Calculated properties

Task: estimate the optB88-vdW result for GeSb2Se4 in I-4m2.
Answer: atomic volume 27.7 Å³ per atom

Task: estimate the PET-OMat-S (machine-learned potential) result for LaRhP in I4_1md.
Answer: atomic volume 20.7 Å³ per atom

Q: What does HSE06+D3 give for RuO4 in C2/c ((001) in-plane biaxial strain of +2%)?
A: The atomic volume is 16.9 Å³ per atom.

Q: What does GGA-PBEsol give for L12 Pd3Sn in Pm-3m (-2% biaxial strain in the (001) plane)?
A: The atomic volume is 15.4 Å³ per atom.
Measurements on unstrained Pd3Sn (Pm-3m) find a volume of 15.61 Å³/atom (diffraction).

Task: estimate the GGA-PBEsol result for BaAl2ZrO6 in P2_1/c (external pressure of 5 GPa).
Answer: atomic volume 13.1 Å³ per atom

Q: What does PET-MAD-S 1.6+D3(BJ) (machine-learned potential) give for C2H4Sb4 in Cc (external pressure of 1.5 GPa)?
A: The atomic volume is 16.8 Å³ per atom.

Q: What does r²SCAN give for La3Li2Sn2 in Immm ((001) in-plane biaxial strain of -1.2%)?
A: The atomic volume is 29.3 Å³ per atom.

Q: What does GGA-PBEsol give for Cu2InGa4 in C2/m?
A: The atomic volume is 17.0 Å³ per atom.